Calculated properties

At the PET-OMat-S (machine-learned potential) level, TaRhCo2 (space group P4/mmm) shows a volume of 13.0 Å³/atom.
At the r2SCAN level, hexagonal AgCuAl2 (space group P-6m2) (-1% equibiaxial strain in (0001)) shows a volume of 14.6 Å³/atom.
At the PBE+D3(BJ) level, trigonal VSnSe4 (space group P3m1) (-2% equibiaxial strain in (0001)) shows a volume of 22.2 Å³/atom.
At the PET-OMat-S (machine-learned potential) level, SnHfO2S (space group P4/mmm) (at 6 GPa) shows a volume of 16.6 Å³/atom.
At the PBE level, orthorhombic Fe2RuNiB2 (space group Fmm2) shows a volume of 9.7 Å³/atom.
According to PBEsol, orthorhombic FeAlF5 (space group Immm) (+1.5% uniaxial deformation along [010]) has a volume of 12.0 Å³/atom. Experimentally, unstrained FeAlF5 (Immm) has a volume of 11.71 Å³/atom (diffraction).
At the rev-vdW-DF2 level, γ-GeTe (space group Pnma) shows a volume of 27.1 Å³/atom. As measured, GeTe (Fm-3m) has a volume of 27.27 Å³/atom (diffraction).
According to PBE, monoclinic Li2VO3 (space group Cc) has a volume of 8.5 Å³/atom.